We ran vdW-DF2 on Ir5Ni in P4/mmm, #123 and found that its theoretical energy gap is 0.00 eV.
We ran HSE06 on SnGe3C6 in I-4m2 (remark: doubtful) and found that its theoretical energy gap is 0.40 eV.
We ran GW (G0W0 from HSE06) on SrPb4Se2S3 in Immm, #71 and found that its theoretical energy gap is 1.57 eV.
We ran HSE06 on MgZnO2 in P-4m2, #115 and found that its theoretical energy gap is 3.68 eV. As measured, Mg0.5Zn0.5O (alloy) has a band gap of 4.5 eV (film, metastable solid solution).
When GaAlN2 in Pmmn, #59 (at 8 GPa) is calculated with PBEsol, the theoretical energy gap is 2.31 eV.
When Cd3Te2Se in Cm, #8 is calculated with WC, the theoretical energy gap is 0.46 eV.
We ran HSE06 on V3Mo in C2/m, #12 and found that its theoretical energy gap is 0.00 eV.
When WAl5 in R-3c, #167 is calculated with HSE06, the theoretical energy gap is 0.00 eV.
When In5Ga2N7 in R3m, #160 is calculated with r²SCAN (remark: doubtful: the gap is so narrow that the bands may be crossed or inverted), the theoretical energy gap is 0.13 eV.
We ran rSCAN on Nb3Ru in Immm, #71 and found that its theoretical energy gap is 0.00 eV.
When Sr2SF2 in P-3m1, #164 is calculated with HSE06, the theoretical energy gap is 4.55 eV.
We ran B1WC on Be3ZnS2Se2 in R3m, #160 and found that its theoretical energy gap is 2.74 eV.
When MnZn3Te4 in P-42m (-1.6% biaxial strain in the (110) plane) is calculated with revM11, the theoretical energy gap is 6.50 eV.
We ran TASK on Rh4As4Te3S in Cm (on the lattice of Rh4As4Se3S) and found that its theoretical energy gap is 0.00 eV.
When NbO in Pm-3m (at 2.5 GPa) is calculated with HSE03, the theoretical energy gap is 0.00 eV. As measured, NbO (Pm-3m) at ambient pressure has a band gap of 0 eV (a metal, no gap).
We ran HSE06@PBE on CdAs2 in I4122, #98 and found that its theoretical energy gap is 0.86 eV. Experimentally, it has a band gap of 1.0 eV (298 K).